GFN1-xTB (tight binding) predicts that PtS2 (space group P-3m1) has a volume of 16.2 Å³ per atom. Experimentally, it has a volume of 18.26 Å³/atom (diffraction). PET-OMAD-S (machine-learned potential) gives ordered ZrGa1.5Al1.5 (space group P-4m2) a volume of 16.7 Å³ per atom. PET-OMat-S (machine-learned potential) predicts that TiWO5 (space group Pmn2_1) has a volume of 13.6 Å³ per atom. DFT (PBEsol) gives rock-salt LaS a volume of 24.5 Å³ per atom. As measured, it has a volume of 25.08 Å³/atom (diffraction). PBE+D3(BJ) predicts that ordered ReS0.5SeTe0.5 (space group P3m1) has a volume of 19.5 Å³ per atom. DFT (PBEsol) gives ordered Sn0.375Ge0.625 (space group P3m1) ((0001) biaxial strain, ε = +1%) a volume of 27.5 Å³ per atom. MACE-MPA-0 (machine-learned potential) predicts that HfZr2SiO8 (space group Amm2) has a volume of 11.2 Å³ per atom. LAK predicts that Ca2TiSnO6 (space group Fm-3m) has a volume of 12.4 Å³ per atom.